Calculations on a sheet of AgCuI2 with PBE yield a lattice constant a of 4.311 Å, a lattice constant b of 8.889 Å, a mean distance to the nearest neighbour of 2.719 Å and a height between the outermost atoms of 3.777 Å. Calculations on NaPt3Al [#191] (uniaxial [0001] strain of +2%) with PBE yield a mean transverse strain of -0.511 %. Calculations on Mg3Cu5 [#21] with EAM (force field) (remark: without LO-TO splitting) yield a highest zone-center phonon frequency of 397 cm⁻¹. With LDA, we obtain for GaAlSbAs [R3m] a bulk modulus of 64 GPa. With PBEsol, we obtain for B2SbAs [#115] (fixed B2SbP cell) a theoretical band gap of 0.6 eV. Calculations on carborundum [#194] with PBEsol yield a formation energy of 0.4 eV per atom. Experimentally, SiC (3C, F-43m) has a formation enthalpy of -62.7 kJ/mol (298 K). Calculations on SrLaZnNbO6 [#216] with MACE-MPA-0+D3(BJ) (machine-learned potential) (remark: without LO-TO splitting) yield a highest zone-center phonon frequency of 837 cm⁻¹. With PET-MAD-S 1.6 (machine-learned potential), we obtain for CoNi3Ge2Si2 [#6] (+4.5% shear deformation between [001] and [010]) an energy relative to the unstrained cell of 7.478 meV/atom and a shear stress of 4.231 GPa. Calculations on TiMoAl4 [Amm2] (+2% biaxial strain in the (010) plane) with PBEsol yield a volume of 15 Å³ per atom. Calculations on ordered MoS0.5SeTe0.5 [#8] (uniaxial [001] strain of +2.4%) with r2SCAN+D3(BJ) yield a hole mass (harmonic mean over directions) of 0.961 m_e, an energy relative to the unstrained cell of 5.895 meV/atom and a uniaxial stress, positive in tension of 3.810 GPa. With AM05, we obtain for rock-salt zirconium(III) nitride a bulk modulus of 270 GPa. As measured, ZrN (Fm-3m) has a bulk modulus of 248 GPa. Calculations on ordered In0.5Ga0.5P0.25As0.75 [#6] ((001) plane strained biaxially by -1.2%) with PBEsol yield a volume of 24 Å³ per atom.